Calculated properties

With GGA-PBEsol, we obtain for AlInSc2O6 (R3, No. 146) (remark: doubtful) a harmonic average of the effective mass of holes over crystal directions of 1.792 m_0.
With r²SCAN, we obtain for ordered NiGe0.25Si0.75 (Amm2, No. 38) a lattice parameter along the a axis of 3.207 Å, a b lattice parameter of 6.266 Å and a unit-cell edge length c of 9.374 Å.
Calculations on ordered FeGe0.5Si0.5 (P2_1, No. 4) with PET-OMat-S (machine-learned potential) yield a cell volume per atom of 11.8 A^3/atom.
Calculations on Sb substituting for As in Li2Mg3As2S (P4/mmm) (1 in 8) with GGA-PBE yield a ΔE_sub of 0.55 eV.
Calculations on a neutral sulfur-site vacancy (VS) in TaWSSe3 (P3m1, No. 156) (24-atom cell, from the pure elements) with PBE+D3(BJ) yield a defect formation enthalpy ΔHf of 4.03 eV.
With GGA-PBE, we obtain for W3Au (Fm-3m, No. 225) a ΔHf of 0.55 eV per atom.
Calculations on the (11-20) facet of Sr2PH (P3m1, No. 156) (4.4 Å film) with HSE yield a calculated band gap of 2.03 eV.
With GGA-PBE, we obtain for a neutral native copper interstitial (Cu_{i}) in lautite (CuAsS) (24-atom cell) an electronic density of states near the Fermi level (within about 0.4 eV) of 0.172 states/eV per atom.
Calculations on tungsten on the niobium site (WNb) in HfNbCN (P3m1, No. 156) (25% W) with PW91 (remark: doubtful) yield an electronic density of states near the Fermi level (within about 0.4 eV) of 0.266 states/eV per atom.
With GGA-PBEsol, we obtain for AlRu (R-3m, No. 166) a cell volume per atom of 13.2 A^3/atom. Experimentally, AlRu (Pm-3m) has a volume of 13.39 Å³/atom (diffraction).
Calculations on a film, in (11-20) orientation, of MgAl (about 9 Å thick ({110} on the underlying cubic axes), with In for the outermost Mg) with LDA yield a work function Φ of 4.31 eV.
Calculations on sulfur on the chlorine site (SCl) in FePCl (Pmn2_1, No. 31) (12.5% S) with GGA-PBE yield a total spin moment per cell of 1 Bohr magnetons and a largest local magnetic moment (spin contribution) of 0.593 Bohr magnetons.